Simulation summary

compound	space group	system	theory	remark	result	observed
BaZnGeSe4	Ama2	-	DD-RSH-CAM with spin-orbit coupling	-	computed DD-RSH-CAM minimum direct gap minus fundamental gap 0.23 eV	-
AgIn$_5$Te$_8$	#111	-	HSE	-	computed bandgap energy 1.09 eV	band gap 1.11 eV (optical)
HgNiF$_6$	#148	(11$\bar{2}$6) face, no spin	r2SCAN+U	perhaps lowered by a distortion	E$_{surf}$ 0.41 J/m2	-
CdZnSeS	#160	-	AMSET without the carriers' screening of phonons (r2SCAN's bands fitted to HSE06's, with spin-orbit coupling)	-	relative contribution of polar optical phonons to hole scattering in the pure crystal at 600 K 95 %; ratio of the maximum p-type power factor along the best axis to the worst-axis power factor at the same carrier concentration (AMSET, 600 K) 1.2; (S²σ)_max for hole doping along the highest-PF axis (AMSET, T = 600 K) 11.7 μW/(cm K²); σ (p = 10¹⁹ cm⁻³, 600 K, AMSET) 15 S/cm; AMSET-calculated mobility at 600 K for a hole concentration of 10¹⁹ cm⁻³ 10 cm²/Vs	-
Ru$_3$Ir	#194	-	r2SCAN, with independent particles	-	k$_{film}$(193 nm) 2.68; 193 nm refractive index (RI) of the film 0.71; thickness giving an optical density (OD) of 3 at a wavelength of 193 nm 42 nm	-
RaAl$_2$O$_4$	#182	-	r²SCAN	-	magnetization M 0.00 Bohr magnetons per atom	-
Y$_2$Pd$_2$Al	#71	-	r²SCAN	-	E$_{form}$ -0.89 eV/atom	-
Ho$_3$O$_2$Se	#164	spin-orbit: if heavy	isotropic Eliashberg theory in r2SCAN	-	superconducting T$_c$ within the isotropic approximation to Eliashberg theory 6.6 K	-
LiTlCdSe$_3$	#8	(010) face	r2SCAN+rVV10	-	valence band maximum below the vacuum level 5.97 eV	-
CuZn2InSe4	I-42m	-	r²SCAN	-	E$_{form}$ -0.70 eV/atom	-
HfMoSb4	Cm	(40-1) surface	DFT-LDA	-	E$_{surf}$ 1.12 J/m2	-
rhombohedral aluminum carbide	-	-	Boltzmann equation in r2SCAN	-	coherence fraction κ$_C$/(κ$_P$ + κ$_C$) at 300 K from r2SCAN BTE calculations 1.19 %; ratio of largest to smallest principal lattice thermal conductivity at 300 K from the phonon Boltzmann equation at the r²SCAN level 1.01; worst-direction phonon thermal conductivity k$_{ph}$ at 300 K (Boltzmann transport, r2SCAN) 28.24 W/(m·K); mean relative spectral width of the phonon modes at 300 K from Boltzmann transport theory at the r²SCAN level 1.21 %; lattice thermal conductivity (κ$_{xx}$ + κ$_{yy}$ + κ$_{zz}$)/3 at 300 K (r2SCAN, BTE) 28.42 W/(m·K); r²SCAN κ$_l$,avg at T = 300 K and grain size d = 20 nm 9.66 W/(m·K)	-
CaAu$_6$Bi$_2$	#156	-	r2SCAN+rVV10	-	intermediate principal plasma energy normalized to the largest 1; solar-weighted absorptance of a planar surface 41 %; light transmittance τ$_v$ of a layer of thickness 10 nm under daylight illumination 16 %; −Re(ε)/Im(ε) at a wavelength of 633 nm 0.00; reflectance (633 nm) 58 %; 633 nm reflectivity contrast between light polarizations 2 points	-
half-Heusler HfPtSn	-	-	at 0 K, r2SCAN+rVV10	-	max. clamped EO coefficient r$_{ij}$ 0.55 pm/V; maximum n³r (clamped) 30.5 pm/V; maximum clamped electro-optic figure of merit n³r/ε (ε along the field) 1.65 pm/V	-
BaMo$_3$O$_{10}$ (barium trimolybdate)	#14	(100) face	r2SCAN+U	-	E$_{surf}$ 0.22 J/m2	-
Hf2Zr2C3	C2/m	(101) surface	r²SCAN	-	work function φ 3.28 eV	-
Sc$_3$MgN	#221	-	r²SCAN	-	E$_{form}$ -0.90 eV/atom	-
Ca$_3$Al$_2$Sb$_4$	#58	-	r²SCAN	-	shear modulus G 26 GPa; elastic modulus (E) 64 GPa	-
La$_2$InTe	#63	-	Boltzmann equation in r2SCAN	without scattering by electrons; metallic, and in good metals electrons carry most of the heat; the lattice part leaves out scattering by electrons, so may be too high	ratio of largest to smallest principal lattice thermal conductivity at 300 K from the phonon Boltzmann equation at the r²SCAN level 2.94; worst-direction phonon thermal conductivity k$_{ph}$ at 300 K (Boltzmann transport, r2SCAN) 2.85 W/(m·K); mean phonon thermal conductivity at 300 K calculated with the r2SCAN functional 6.51 W/(m·K)	-
Ca$_6$Fe$_7$V$_3$O$_{24}$	#220	-	r2SCAN+U	-	computed bandgap energy 2.63 eV	-
NbIBr$_3$	#71	(103) face	r2SCAN+rVV10	-	E$_{surf}$ 0.21 J/m2	-
BeFe$_2$O$_4$ (beryllium ferrite)	#62	(210) face	r2SCAN+U	-	E$_{surf}$ 1.49 J/m2	-
natisite-type lithium titanium silicate	-	-	r²SCAN	-	shear modulus G 69 GPa; elastic modulus (E) 171 GPa	-
hexagonal FeInO$_3$	-	-	r²SCAN	-	fraction of the positive contribution to thermal expansion canceled by modes with negative Grüneisen parameters at 300 K (r2SCAN) 3 %; fully quasi-harmonic mean linear thermal expansivity at T = 300 K computed with r2SCAN 6.0 ×10⁻⁶ K⁻¹	-
PdSe$_2$O$_5$	#15	-	HSE06+D3	-	computed bandgap energy 3.00 eV	-
HfTiPd$_6$	#194	-	r²SCAN	-	magnetization M 0.00 Bohr magnetons per atom	-
Sc4GeTe4	C2/m	-	HSE	-	cutoff MFP giving half of the total lattice thermal conductivity at 300 K by the BTE with the HSE06 hybrid functional 56.6 nm; HSE06-BTE ratio of four-phonon to total scattering for heat-conducting modes at T = 300 K 4.8 %; κ$_L$ enhancement of the isotopically pure crystal over natural abundance at 300 K in HSE06 1.96 %	-
Mg$_2$CdZn$_2$Se$_5$	#44	-	r²SCAN	-	lattice thermal conductivity κ$_a$ at 300 K from r2SCAN BTE calculations 8.27 W/(m·K); κ$_L$ along b at 300 K (r2SCAN, phonon BTE) 5.21 W/(m·K); κ$_L$ along c at 300 K (r2SCAN-BTE) 6.97 W/(m·K); κ-weighted median phonon MFP (r2SCAN, BTE, 300 K) 108.3 nm; isotopically pure average lattice thermal conductivity at 300 K (r2SCAN, BTE) 7.05 W/(m·K); four-phonon (4ph) share of scattering among the phonons responsible for heat transport at 300 K from the Peierls–Boltzmann equation in r2SCAN 14.0 %	-
Fe7Co2	P-3m1	(10-16) surface	r²SCAN	-	E$_{surf}$ 2.79 J/m2	-
TiCu$_3$Zn	#63	(110) face	r²SCAN	-	E$_{surf}$ 1.79 J/m2	-
Li$_4$YAs$_2$	#166	-	GGA-PBEsol	-	cell volume per atom 16.5 Å³/atom	-
Sc$_3$SbTe$_3$	#11	-	r2SCAN+rVV10	-	magnetization M 0.00 Bohr magnetons per atom	-